Computed values

compound	symmetry	system	theory	remark	theoretical VBM–CBM gap [eV]	lab value
C4O2Te4	P21/c	-	HSE06+D3	-	2.34	-
ZnSb2O6	C2	on the lattice of ZnV2O6	DFT-PBEsol	doubtful: the cells may differ in a second way, such as a distortion that only some of them made, so their differences needn't come from the stated change	0.33	unstrained ZnSb2O6 (P42/mnm): band gap 3.35 eV (powder, UV-vis diffuse reflectance)